ScTaCl8 in P2, #3 by DFT-PBEsol (remark: doubtful) -> mh* (harmonic average over directions) 2.116 m₀
In8Te2Se3S3 in P3m1 by PET-MAD-S 1.6+D3(BJ) (machine-learned potential) -> volume per atom 29.4 Å³/atom
Sr3Nb2S7 in C2/m, #12, at p = 2 GPa by DFT-r2SCAN -> volume per atom 23.1 Å³/atom
GaVO4 in Cmmm, #65 by DFT (LDA) -> mh* (harmonic average over directions) 1.714 m₀
ScAlO3 in Cc, #9 by MACE-MPA-0 (machine-learned potential) -> bulk modulus B0 92 GPa [measured: ScAlO3 (GdFeO3-type perovskite, Pnma): bulk modulus 218 GPa (isothermal, from high-pressure compression)]
BaSrHf2O6 in P4/mmm, #123 by DFT-PBE -> elastic-constant Debye temperature TD 478.8 K
ScGa2Al5N8 in P-42m, #111 by PET-MAD-S 1.6 (machine-learned potential) -> volume per atom 11.1 Å³/atom
TiSeS in P-3m1, #164, uniaxial strain ε = -0.8% along [11-20] by PBE+D3(BJ) -> DOS near EF (about ±0.2 eV) 0.278 states/eV per atom, strain energy 0.567 meV atom⁻¹, uniaxial stress σ (positive in tension) -1.054 GPa
beta-InSe in P63/mmc by r²SCAN+D3(BJ)-ATM -> volume per atom 29.9 Å³/atom
Bi2Se2Te, 2D slab, under an in-plane biaxial strain of +2% by HSE06@PBE -> calculated energy band gap 1.47 eV
RbH8InN4 in P4/n, #85 by DFT-r2SCAN (remark: doubtful) -> mh* (harmonic average over directions) 3.382 m₀
AlBNAs in P-6m2 by PET-MAD-S 1.6+D3(BJ) (machine-learned potential) -> volume per atom 17.1 Å³/atom
HfNbTiO6 in P3m1, #156 by DFT-PBEsol -> magnetic moment per atom 0.11 Bohr magnetons per atom
Zr3Ge3N8 in R3, #146, -1% (0001) biaxial strain by GLLB-SC (remark: doubtful) -> mh* (harmonic average over directions) 2.715 m₀
ordered Si0.5Ge0.5 in Pmm2, #25, +1.5% (001) biaxial strain by PET-MAD-S 1.6 (machine-learned potential) (remark: without LO-TO splitting) -> highest optical phonon frequency at Γ 464 cm^-1 [measured: Si0.5Ge0.5 (diamond-type random alloy, Fd-3m): highest zone-centre phonon 490 cm⁻¹ (film, 300 K, Raman scattering)]
CdGeSi2O7 in C2 by MACE-MPA-0 (machine-learned potential) -> volume per atom 11.3 Å³/atom
Al3As2Sb in I-4m2, #119, +1.5% strain along [001], no Poisson relaxation by DFT-PBE -> effective mass of electrons 0.10 m₀
PdNi3Ge2Si2 in Pm, #6, +0.8% (100) biaxial strain by DFT-PBEsol -> DOS near EF (about ±0.2 eV) 0.287 states/eV per atom, average in-plane stress (tensile positive) 1.951 GPa
kyanite (Al2SiO5) in P-1, at 1.5 GPa by DFT-PBEsol -> mh* (harmonic average over directions) 2.350 m₀
RuCo2Si6 in P-3m1, #164, at p = 10 GPa by DFT-PBE -> DOS near EF (about ±0.2 eV) 0.332 states/eV per atom
Ti2AlGaO6 in R3, +3% biaxial strain in the (0001) plane, other dimensions held by PET-OMat-S (machine-learned potential) -> strain energy 25.14 meV atom⁻¹, average in-plane stress (tensile positive) 11.85 GPa
MgO, +1.6% (001) biaxial strain by GW (G0W0 from PBE) -> calculated energy band gap 6.92 eV [measured: unstrained MgO (Fm-3m): band gap 7.8 eV]
Hf3Mn in P4/mmm, #123 by PET-OMat-S (machine-learned potential) -> Voigt–Reuss–Hill shear modulus 40.02 GPa, VRH Young's modulus 107.4 GPa, VRH Poisson's ratio 0.342, polycrystalline longitudinal sound velocity 3.590 km/s, shear sound speed (polycrystalline) 1.760 km/s, elastic-constant Debye temperature TD 220.6 K
Lu2Fe3Co4B3 in P6/mmm by DFT-PBE -> magnetic moment per atom 0.59 Bohr magnetons per atom